Calculated properties

Ba2TiOF6 (Cc), gap: own, wavelength: 589, thickness: 500 by r2SCAN with independent particles and HSE06's gap, at 589 nm => index of refraction at λ = 589 nm (if hν is below the direct bandgap) 1.65, birefringence at 589 nm (if below the direct band gap) 0.147
La2TiO5 (Pnma) by r2SCAN meta-GGA => formation energy -3.68 eV per atom
Mg2Au (#123) by r2SCAN meta-GGA => G 29 GPa, Young's modulus E 75 GPa
CsScO2 (#227) by r2SCAN meta-GGA => net magnetic moment μ 0.00 μ_B/atom
LaPt (#63) by r2SCAN meta-GGA => bulk resistivity at room temperature 18.2 micro-ohm cm
Mg2GaSbN4 (#31) by TASK => theoretical Eg^dir − Eg (TASK) 0.00 eV
SrAlTaO5(110) (#15) by r2SCAN meta-GGA => surface energy γ 1.23 J m⁻²
CaCuSi2 (Cmcm), (131) surface by r2SCAN meta-GGA => work function Φ 3.88 eV
CsNbN2 (#227) by r2SCAN meta-GGA => formation energy -1.00 eV per atom
CaMg2As2 (#164) by r2SCAN meta-GGA => net magnetic moment μ 0.00 μ_B/atom
Sr4Te3 (R-3m) by r2SCAN meta-GGA => mean atomic volume 41.5 Å3/atom
Cr2TiTe4 (#12) by r2SCAN meta-GGA => incompressibility 55 GPa
ordered In0.2Al0.8As (#44) by r2SCAN+rVV10 => mean atomic volume 23.7 Å3/atom
Mg3Ag7Ga2 (I4/mmm) by r2SCAN meta-GGA => formation energy -0.11 eV per atom
ScBC(10-13) (#194) by r2SCAN meta-GGA => work function Φ 3.42 eV
rhombohedral LaGaO3 (R-3c) by r2SCANh => theoretical minimum direct band gap 5.58 eV, mass per unit volume 7.28 g/cm³, energy above the convex hull of competing phases -18 meV atom⁻¹ [lab value: LaGaO3 (Pnma): band gap = 4.4 eV; LaGaO3 (perovskite, Pnma): density = 7.208 g/cm³ (from unit-cell volume)]